Within r2SCAN, BaYCd4 (space group P6/mmm) is found to have a magnetic moment per atom of 0.00 Bohr magnetons per atom.
Sc5SbSe5 (space group No. 8) was studied in r2SCAN, where its B0 equals 67 GPa.
Pd3BaSb (space group No. 74) was studied in r2SCAN, where its B0 equals 72 GPa.
SnCrSbO6 (space group No. 102) was studied in HSE06 (remark: without scattering by spins), where its BTE-calculated a-axis lattice thermal conductivity κL at T = 300 K at the HSE06 level equals 32.29 W/m·K, its HSE06 phonon thermal conductivity in the b direction at 300 K from Boltzmann transport theory equals 32.29 W/m·K, its c-axis κl at T = 300 K obtained by solving the BTE at the HSE06 level equals 40.34 W/m·K, its average lattice thermal conductivity without isotope scattering at 300 K from the Boltzmann transport equation using HSE06 equals 36.09 W/m·K and its highest principal lattice thermal conductivity at 300 K from the Peierls–Boltzmann equation with the HSE06 hybrid functional equals 40.34 W/m·K.
FeB-type HfSi (space group Pnma) (wavelength: 633, thickness: 10) was studied in r²SCAN, for the best-conducting or the mean polarisation (remark: above a zero of ε1 at 0.40 eV that is too damped to count), where its lowest plasmon energy ħω_p (highest-conductivity or averaged polarization) equals 19.20 eV.
Within r²SCAN+rVV10, ZnGa2GeN4 (space group Pmn21) is found to have a calculated VBM–CBM gap of 2.28 eV. As measured, ZnGa2GeN4 (alloy, P63mc) has a band gap of 3.02 eV.
Within r²SCAN+rVV10, CdSiP2 chalcopyrite is found to have a calculated EP at the smallest direct gap of 0.00 eV.
Within r²SCAN+rVV10, YSCl (space group No. 59) is found to have an atomic volume of 26.5 Å³ per atom.
Within r2SCAN, the (100) surface of MgBeSn2P4 (space group I-4) is found to have a surface formation energy of 0.94 J/m^2.
Within r²SCAN+rVV10, with HSE06's ε∞, Mg4MnS5 (space group I-4) is found to have a highest phonon frequency at Γ with the non-analytical term correction of 425 1/cm.
The (10-2) surface of YSbO4 (space group P21/c) was studied in r2SCAN, where its surface formation energy equals 1.43 J/m^2.
Within r2SCAN, Ti5Si3N (space group No. 193) is found to have a formation energy of -1.10 eV/atom.
Within Boltzmann equation in PET-MAD, on a structure that the potential relaxed and DFT didn't, Al2MgGeN4 (space group No. 31) (temperature: 300) is found to have a mean LTC at 300 K (phonon Boltzmann equation, machine-learned force field) of 83.09 W/m·K, a highest principal lattice thermal conductivity at 300 K from the Peierls–Boltzmann equation with a machine-learned force field of 84.76 W/m·K, a lowest directional lattice thermal conductivity at 300 K from the Boltzmann transport equation with a machine-learning interatomic potential of 80.97 W/m·K, a MLIP-based Boltzmann-transport lattice thermal conductivity anisotropy (highest/lowest direction) at 300 K of 1.05, a directionally averaged lattice thermal conductivity κL of the isotopically pure crystal at 300 K from the phonon BTE with an ML potential of 90.68 W/m·K and a mean relative phonon linewidth at 300 K (BTE, machine-learning potential) of 0.32 %.
Within Boltzmann equation in r²SCAN+rVV10, rutile GeO2 (space group P42/mnm) is found to have an off-diagonal share of the lattice thermal conductivity at 300 K from r2SCAN Boltzmann transport of 1.00 %, a ratio of maximum to minimum directional lattice thermal conductivity at 300 K from the Boltzmann transport equation with the r2SCAN functional of 1.55, a smallest eigenvalue of the κL tensor at 300 K (r2SCAN-BTE) of 41.86 W/m·K, an average phonon linewidth-to-frequency ratio at 300 K from the Boltzmann transport equation with r2SCAN of 0.80 % and a lattice thermal conductivity (κxx + κyy + κzz)/3 at 300 K (r2SCAN, BTE) of 49.60 W/m·K. As measured, GeO2 (P42/mnm) has a thermal conductivity of 52.9 W/(m K) (film, 1100 nm, along c, 300 K, time-domain thermoreflectance).
Within r2SCAN, Zr4HfC4 (space group No. 12) is found to have a formation energy of -0.97 eV/atom.
Within r²SCAN+rVV10, Hg3TeS2 (space group No. 9) is found to have a volumetric mass density of 7.75 g/cm³, an energy relative to competing phases of 43 meV per atom and an E_coh of 1.99 eV/atom.
Ga2Zn3Na (space group No. 191) was studied in r2SCAN, where its formation energy equals -0.02 eV/atom.
MnNi3Na6Sb2O12 (space group No. 3) was studied in r²SCAN+U, where its atomic volume equals 11.0 Å³ per atom.
antifluorite Mg2C (temperature: 300) was studied in HSE06, where its highest principal lattice thermal conductivity at 300 K from the Peierls–Boltzmann equation with the HSE06 hybrid functional equals 31.49 W/m·K, its average lattice thermal conductivity without isotope scattering at 300 K from the Boltzmann transport equation using HSE06 equals 33.43 W/m·K, its 4-phonon scattering normalised by total scattering for heat-transporting modes at 300 K (phonon Boltzmann equation, HSE06 hybrid DFT) equals 8.2 %, its HSE06 BTE mean free path Λ50 at 50% thermal conductivity accumulation at 300 K equals 22.8 nm, its BTE-calculated a-axis lattice thermal conductivity κL at T = 300 K at the HSE06 level equals 31.49 W/m·K and its HSE06 phonon thermal conductivity in the b direction at 300 K from Boltzmann transport theory equals 31.49 W/m·K.
Within r²SCAN+U, the (02-21) surface of Bi2FeGaO6 (space group R3) is found to have a surface formation energy of 0.95 J/m^2.
SnZrTe4 (space group No. 36) was studied in perturbation theory (r²SCAN), where its ε∞ used in AMSET equals 11.5.
Within r2SCAN, PtP3 (space group Im-3) is found to have a modulus of rigidity of 76 GPa and a modulus of elasticity of 194 GPa.
Ag2MgSnTe4 (space group I-42m) was studied in r²SCAN+rVV10, where its magnetic moment per atom equals 0.00 Bohr magnetons per atom.
SnMgNd2O6 (space group No. 14) was studied in HSE06, where its formation energy equals -2.85 eV/atom.
ZnNa2SiO4 (space group No. 7) was studied in r2SCAN, where its maximum directional lattice thermal conductivity at 300 K from the Boltzmann transport equation with r2SCAN equals 6.73 W/m·K.
Within r²SCAN+rVV10, Ga2FeS4 (space group No. 164) is found to have a formation energy of -0.72 eV/atom.
Ni3Mn2La (space group No. 191) was studied in r2SCAN, where its atomic volume equals 15.6 Å³ per atom.
Within r²SCAN+rVV10, the (121) surface of Li2BeI4 (space group Pnma) is found to have a surface formation energy of 0.22 J/m^2.
Bi2O2Se (space group No. 139) was studied in r²SCAN+rVV10, where its magnetic moment per atom equals 0.00 Bohr magnetons per atom.
carlfriesite (CaTe3O8) was studied in G0W0 from r²SCAN, where its calculated difference between the direct and fundamental G0W0 band gaps without excitonic effects equals 0.08 eV.
Within r2SCAN, Ir4TaMg3 (space group No. 123) is found to have an atomic volume of 14.9 Å³ per atom.
Within r2SCAN, AlRa2 (space group No. 12) is found to have an rms Fermi velocity of 2.48 10⁵ m/s, an a-axis plasma energy ħω_p of 1.96 eV, a plasma frequency for light polarized along b of 2.43 eV, a plasma frequency ωp along c of 1.82 eV and a r2SCAN plasma frequency spread Δωp (max − min) of 0.62 eV.